Computed values

At the r²SCAN+rVV10 level, KInGeTe4 (I-4, no. 82) shows a cell volume per atom of 37 A^3/atom.

At the r²SCAN+rVV10 level, α-TeO2 shows a cell volume per atom of 15 A^3/atom. Experimentally, TeO2 (P41212) has a volume of 14.66 Å³/atom (diffraction).